Relaxed structures from a DFT study of Fe on Si's site in Si2CN4 (Aea2)

They can include metastable forms and reference structures, such as a clean host or a free molecule. Learned potentials proposed many of the starting structures, and made any amorphous part.

A periodic cell (C12FeN48Si23, charge +1, net moment 3 μB), relaxed in HSE06 with forces of up to 0.11 eV/Å left:
84
Lattice="10.9346 0 0 5.4673 -6.963 -7.2743 5.4673 6.963 -7.2743" pbc="T T T"
C 16.396 0.008 -14.328
C 10.808 -0.122 -14.234
N 13.868 -1.163 -11.869
N 19.297 -1.184 -11.902
C 13.693 0.02 -11.922
C 19.128 0.003 -11.905
N 13.525 1.21 -11.93
N 18.947 1.185 -11.852
Si 7.747 -4.175 -9.769
Si 13.15 -4.142 -9.703
Si 10.431 -2.787 -9.721
Si 15.852 -2.788 -9.743
Si 11.464 2.843 -9.705
Si 16.946 2.801 -9.713
Si 8.72 4.126 -9.688
Si 14.221 4.164 -9.677
C 10.927 0.025 -9.476
N 16.617 1.148 -9.476
N 11.114 1.207 -9.473
N 10.737 -1.159 -9.426
N 16.326 -1.228 -9.371
C 16.475 -0.033 -9.45
N 17.129 -3.773 -9.052
N 11.642 -3.752 -8.955
N 8.907 -3.193 -8.97
N 12.976 3.211 -8.963
N 10.239 3.791 -8.951
N 14.391 -3.197 -8.947
N 7.512 3.153 -8.942
N 15.72 3.725 -8.948
Si 11.486 -4.149 -7.287
Si 8.772 -2.801 -7.303
Si 14.174 -2.769 -7.278
Si 7.685 2.79 -7.272
Si 13.139 2.84 -7.292
Si 15.906 4.059 -7.276
Si 10.403 4.159 -7.282
Fe 5.903 -4.244 -7.236
N 13.662 -1.172 -7.135
C 13.595 0.024 -7.101
N 11.1 -5.769 -7.049
N 8.296 -1.227 -7.002
C 8.205 -0.026 -7.045
N 8.116 1.162 -7.041
N 13.51 1.216 -7.03
N 5.461 5.648 -7.008
N 10.747 5.787 -7.011
N 5.247 -5.89 -6.859
N 7.589 -3.817 -6.515
N 12.991 -3.782 -6.53
N 10.25 -3.192 -6.527
N 15.677 -2.994 -6.48
N 6.162 3.064 -6.522
N 11.628 3.198 -6.538
N 8.884 3.789 -6.535
N 14.374 3.785 -6.546
Si 13.143 -4.149 -4.856
Si 11.484 2.823 -4.872
Si 8.736 4.157 -4.868
Si 14.226 4.163 -4.882
Si 7.683 -4.117 -4.795
Si 4.914 -2.755 -4.804
Si 10.416 -2.805 -4.845
Si 6.015 2.809 -4.831
N 10.785 -1.171 -4.639
C 10.945 0.016 -4.631
N 11.103 1.205 -4.571
C 5.458 0.026 -4.479
N 5.651 1.207 -4.473
N 5.261 -1.154 -4.415
N 13.023 3.158 -4.151
N 11.625 -3.783 -4.106
N 6.157 -3.746 -4.109
N 3.41 -3.187 -4.08
N 8.904 -3.15 -4.082
N 7.53 3.202 -4.1
N 4.803 3.815 -4.118
N 10.262 3.807 -4.129
C 2.687 -0.026 -2.179
C 8.244 0.015 -2.173
N 8.041 1.195 -2.182
N 2.859 -1.205 -2.149
N 8.455 -1.164 -2.114
N 2.506 1.166 -2.146

A periodic cell (C12FeN48Si23, net moment 4 μB), relaxed in HSE06 with forces of up to 0.18 eV/Å left:
84
Lattice="10.9346 0 0 5.4673 -6.963 -7.2743 5.4673 6.963 -7.2743" pbc="T T T"
C 16.39 0.013 -14.332
C 10.813 -0.153 -14.235
N 13.84 -1.153 -11.882
N 19.333 -1.178 -11.909
C 13.684 0.032 -11.912
C 19.135 0.004 -11.909
N 13.533 1.225 -11.9
N 18.928 1.183 -11.857
Si 7.697 -4.156 -9.747
Si 13.162 -4.13 -9.698
Si 10.423 -2.8 -9.719
Si 15.899 -2.832 -9.718
Si 11.464 2.843 -9.698
Si 16.939 2.793 -9.71
Si 8.711 4.141 -9.679
Si 14.223 4.166 -9.669
N 10.75 -1.164 -9.451
C 10.942 0.019 -9.486
C 16.415 -0.018 -9.473
N 11.132 1.202 -9.47
N 16.582 1.168 -9.459
N 16.243 -1.202 -9.435
N 17.116 -3.824 -9.078
N 11.646 -3.75 -8.953
N 8.909 -3.175 -8.975
N 12.974 3.215 -8.951
N 14.391 -3.193 -8.94
N 7.509 3.154 -8.941
N 15.724 3.737 -8.942
N 10.236 3.788 -8.943
Fe 5.899 -4.244 -7.266
Si 11.481 -4.141 -7.287
Si 8.754 -2.802 -7.312
Si 14.18 -2.768 -7.278
Si 7.689 2.783 -7.275
Si 13.136 2.842 -7.279
Si 15.915 4.05 -7.265
Si 10.393 4.158 -7.273
N 13.65 -1.17 -7.126
C 8.224 -0.022 -7.053
C 13.59 0.025 -7.096
N 8.164 1.17 -7.061
N 11.104 -5.765 -7.044
N 8.291 -1.222 -6.99
N 13.508 1.219 -7.026
N 10.735 5.794 -7.023
N 5.237 -5.926 -6.907
N 5.502 5.612 -6.944
N 7.587 -3.826 -6.52
N 12.981 -3.771 -6.524
N 10.24 -3.192 -6.527
N 15.669 -2.992 -6.47
N 6.162 3.034 -6.523
N 11.626 3.208 -6.533
N 8.876 3.791 -6.53
N 14.379 3.777 -6.545
Si 13.136 -4.144 -4.852
Si 11.483 2.84 -4.856
Si 8.739 4.169 -4.859
Si 14.233 4.155 -4.879
Si 7.677 -4.11 -4.802
Si 4.903 -2.765 -4.805
Si 10.406 -2.801 -4.845
Si 6.024 2.797 -4.828
N 10.781 -1.171 -4.634
C 10.946 0.018 -4.649
N 11.108 1.204 -4.621
C 5.464 0.014 -4.465
N 5.69 1.189 -4.459
N 5.24 -1.161 -4.4
N 13.026 3.173 -4.151
N 11.619 -3.777 -4.105
N 6.151 -3.749 -4.101
N 3.406 -3.194 -4.068
N 8.895 -3.141 -4.075
N 7.529 3.211 -4.095
N 4.808 3.794 -4.117
N 10.254 3.813 -4.129
C 2.746 -0.008 -2.196
C 8.241 0.017 -2.169
N 2.644 1.187 -2.195
N 8.033 1.195 -2.191
N 2.851 -1.201 -2.144
N 8.449 -1.163 -2.099

A periodic cell (C12FeN48Si23, charge +2, net moment 2 μB), relaxed in DD-RSH-CAM with forces of up to 0.10 eV/Å left:
84
Lattice="10.9346 0 0 5.4673 -6.963 -7.2743 5.4673 6.963 -7.2743" pbc="T T T"
C 10.807 -0.229 -14.298
C 16.394 0.01 -14.329
N 19.386 -1.15 -11.97
C 13.653 0.019 -11.989
N 13.459 1.205 -12.03
N 13.818 -1.152 -11.944
C 19.167 0.022 -11.946
N 18.969 1.196 -11.897
Si 7.703 -4.137 -9.739
Si 13.166 -4.148 -9.687
Si 10.444 -2.8 -9.693
Si 15.878 -2.802 -9.73
Si 11.448 2.83 -9.667
Si 16.952 2.778 -9.711
Si 14.213 4.166 -9.654
Si 8.701 4.158 -9.646
C 10.945 0.014 -9.479
C 16.417 -0.019 -9.488
N 16.635 1.148 -9.509
N 11.133 1.19 -9.483
N 10.761 -1.164 -9.433
N 16.197 -1.186 -9.412
N 17.11 -3.778 -9.084
N 11.666 -3.757 -8.928
N 8.932 -3.195 -8.946
N 14.393 -3.205 -8.92
N 7.489 3.188 -8.913
N 12.951 3.244 -8.933
N 15.698 3.668 -8.928
N 10.22 3.779 -8.927
Fe 5.933 -4.274 -7.334
Si 11.489 -4.162 -7.266
Si 8.839 -2.768 -7.304
Si 14.09 -2.727 -7.307
Si 7.691 2.779 -7.263
Si 13.097 2.859 -7.269
Si 15.866 3.896 -7.271
Si 10.383 4.17 -7.261
N 5.479 5.559 -7.171
N 13.82 -1.118 -7.085
C 13.619 0.058 -7.098
N 8.046 1.138 -7.059
N 13.425 1.222 -7.066
N 11.163 -5.785 -7.026
N 8.329 -1.225 -6.97
C 8.191 -0.034 -7.039
N 10.684 5.81 -7.038
N 5.225 -6.011 -6.89
N 12.994 -3.751 -6.502
N 7.601 -3.734 -6.458
N 10.277 -3.195 -6.502
N 6.177 3.076 -6.481
N 11.619 3.244 -6.508
N 14.371 3.741 -6.513
N 8.878 3.763 -6.515
N 15.598 -3.089 -6.421
Si 8.729 4.155 -4.855
Si 14.226 4.162 -4.851
Si 13.138 -4.136 -4.827
Si 10.43 -2.78 -4.83
Si 6.018 2.815 -4.792
Si 11.472 2.848 -4.842
Si 7.702 -4.117 -4.736
Si 4.906 -2.754 -4.708
N 5.312 -1.155 -4.631
N 10.758 -1.145 -4.638
C 5.484 0.027 -4.579
C 10.944 0.035 -4.643
N 11.128 1.211 -4.607
N 5.664 1.192 -4.497
N 6.159 -3.74 -4.077
N 11.64 -3.747 -4.081
N 7.52 3.215 -4.072
N 13.009 3.207 -4.125
N 4.8 3.798 -4.089
N 10.236 3.815 -4.118
N 3.413 -3.19 -4.036
N 8.923 -3.163 -4.047
N 2.886 -1.166 -2.169
C 2.722 0.013 -2.178
C 8.273 0.012 -2.173
N 8.055 1.181 -2.196
N 8.517 -1.155 -2.091
N 2.547 1.195 -2.125

A periodic cell (C12FeN48Si23, charge +1, net moment 3 μB), relaxed in DD-RSH-CAM:
84
Lattice="10.9346 0 0 5.4673 -6.963 -7.2743 5.4673 6.963 -7.2743" pbc="T T T"
C 16.392 0.013 -14.354
C 10.835 -0.201 -14.234
C 13.692 0.029 -11.96
N 13.494 1.21 -11.989
N 19.332 -1.171 -11.94
N 13.898 -1.14 -11.902
C 19.14 0.006 -11.937
N 18.936 1.177 -11.884
Si 7.774 -4.176 -9.778
Si 15.833 -2.763 -9.753
Si 13.16 -4.141 -9.691
Si 10.444 -2.784 -9.718
Si 16.946 2.798 -9.705
Si 11.452 2.853 -9.697
Si 8.709 4.131 -9.665
Si 14.224 4.166 -9.657
N 10.724 -1.145 -9.459
C 10.928 0.031 -9.507
C 16.48 -0.029 -9.481
N 16.65 1.139 -9.504
N 11.128 1.204 -9.51
N 16.317 -1.215 -9.41
N 17.144 -3.739 -9.066
N 11.659 -3.731 -8.94
N 8.927 -3.209 -8.95
N 14.409 -3.213 -8.924
N 7.495 3.174 -8.916
N 12.954 3.242 -8.946
N 15.701 3.676 -8.931
N 10.222 3.777 -8.927
Si 11.502 -4.148 -7.277
Si 8.831 -2.779 -7.296
Si 14.166 -2.75 -7.257
Si 7.677 2.783 -7.257
Si 13.121 2.839 -7.283
Si 15.899 4.01 -7.265
Si 10.392 4.166 -7.266
Fe 5.832 -4.273 -7.21
N 13.642 -1.159 -7.178
N 11.121 -5.775 -7.077
C 8.214 -0.029 -7.053
C 13.55 0.025 -7.142
N 8.087 1.146 -7.054
N 13.437 1.207 -7.078
N 8.339 -1.222 -7.011
N 5.46 5.575 -7.02
N 10.716 5.804 -7.041
N 5.307 -5.983 -6.86
N 12.987 -3.767 -6.51
N 7.6 -3.741 -6.466
N 10.277 -3.196 -6.511
N 6.164 3.042 -6.499
N 11.625 3.227 -6.519
N 14.376 3.736 -6.53
N 8.882 3.768 -6.519
N 15.633 -2.978 -6.441
Si 11.484 2.83 -4.862
Si 8.726 4.163 -4.863
Si 14.231 4.165 -4.884
Si 13.15 -4.147 -4.843
Si 10.429 -2.799 -4.834
Si 4.892 -2.741 -4.787
Si 6.016 2.798 -4.812
Si 7.697 -4.113 -4.744
N 10.758 -1.154 -4.65
C 10.951 0.021 -4.643
N 11.14 1.199 -4.591
C 5.455 0.026 -4.462
N 5.674 1.195 -4.462
N 5.236 -1.141 -4.395
N 11.64 -3.761 -4.087
N 6.165 -3.718 -4.095
N 8.927 -3.167 -4.053
N 7.518 3.23 -4.078
N 13.019 3.188 -4.139
N 4.791 3.789 -4.102
N 10.242 3.789 -4.119
N 3.412 -3.204 -4.043
N 2.871 -1.185 -2.165
C 2.681 -0.018 -2.187
C 8.257 0.017 -2.189
N 2.475 1.167 -2.153
N 8.04 1.189 -2.2
N 8.484 -1.152 -2.14

A periodic cell (C12FeN48Si23, net moment 4 μB), relaxed in DD-RSH-CAM:
84
Lattice="10.9346 0 0 5.4673 -6.963 -7.2743 5.4673 6.963 -7.2743" pbc="T T T"
C 10.854 -0.207 -14.294
C 16.393 0.023 -14.348
N 19.384 -1.158 -11.976
C 19.16 0.014 -11.951
N 13.863 -1.147 -11.888
C 13.642 0.027 -11.885
N 18.948 1.183 -11.899
N 13.399 1.193 -11.85
Si 7.7 -4.147 -9.73
Si 13.165 -4.132 -9.678
Si 10.423 -2.798 -9.691
Si 15.891 -2.845 -9.715
Si 11.449 2.848 -9.699
Si 16.952 2.768 -9.712
Si 8.7 4.144 -9.654
Si 14.21 4.152 -9.678
N 10.744 -1.151 -9.494
N 16.233 -1.207 -9.465
C 10.936 0.025 -9.505
C 16.424 -0.036 -9.504
N 16.613 1.141 -9.498
N 11.126 1.202 -9.48
N 17.112 -3.82 -9.085
N 11.659 -3.74 -8.934
N 8.927 -3.209 -8.943
N 14.398 -3.211 -8.916
N 7.491 3.167 -8.908
N 12.948 3.249 -8.936
N 15.697 3.668 -8.934
N 10.218 3.774 -8.921
Si 11.485 -4.128 -7.265
Si 8.774 -2.836 -7.264
Si 14.162 -2.753 -7.261
Si 7.701 2.778 -7.25
Si 13.1 2.84 -7.277
Si 15.872 3.92 -7.277
Si 10.388 4.174 -7.263
Fe 5.936 -4.15 -7.246
N 13.632 -1.15 -7.185
N 5.489 5.574 -7.186
N 11.128 -5.767 -7.063
N 8.437 -1.185 -7.078
C 8.261 -0.013 -7.068
C 13.551 0.033 -7.139
N 13.457 1.219 -7.061
N 8.09 1.168 -7.015
N 10.725 5.811 -7.045
N 5.306 -5.992 -6.876
N 7.616 -3.766 -6.466
N 12.981 -3.761 -6.506
N 10.288 -3.165 -6.508
N 6.18 3.097 -6.478
N 11.62 3.235 -6.509
N 14.371 3.744 -6.52
N 8.88 3.79 -6.511
N 15.611 -2.981 -6.433
Si 14.225 4.153 -4.855
Si 7.679 -4.102 -4.823
Si 13.147 -4.132 -4.842
Si 10.42 -2.8 -4.837
Si 4.89 -2.748 -4.786
Si 6.026 2.805 -4.79
Si 11.479 2.836 -4.842
Si 8.737 4.176 -4.844
N 10.756 -1.16 -4.599
C 10.954 0.016 -4.636
N 11.15 1.191 -4.628
C 5.447 0.028 -4.478
N 5.691 1.192 -4.502
N 5.201 -1.131 -4.393
N 11.639 -3.764 -4.085
N 6.157 -3.711 -4.086
N 8.921 -3.182 -4.058
N 7.527 3.223 -4.069
N 13.011 3.203 -4.128
N 4.797 3.791 -4.095
N 10.239 3.786 -4.115
N 3.407 -3.201 -4.033
C 2.736 -0.009 -2.209
C 8.26 0.009 -2.19
N 2.611 1.174 -2.238
N 8.026 1.176 -2.205
N 2.848 -1.196 -2.128
N 8.515 -1.158 -2.12
